Computed values

DFT (r2SCAN) run on CdZn2S3 (space group P3m1), at 1.5 GPa finished: cell volume per atom = 21 Å^3/atom
HISS run on Sc3As2 (space group R-3m, no. 166) finished: cell volume per atom = 22 Å^3/atom; vs measured: Sc3As2 (Pnma): volume 20.49 Å³/atom (diffraction)
DFT (LDA) run on RuPt (space group P4/mmm) finished: cell volume per atom = 14 Å^3/atom
DFT (r2SCAN) run on HfWO4 (space group Cmmm, no. 65) finished: cell volume per atom = 12 Å^3/atom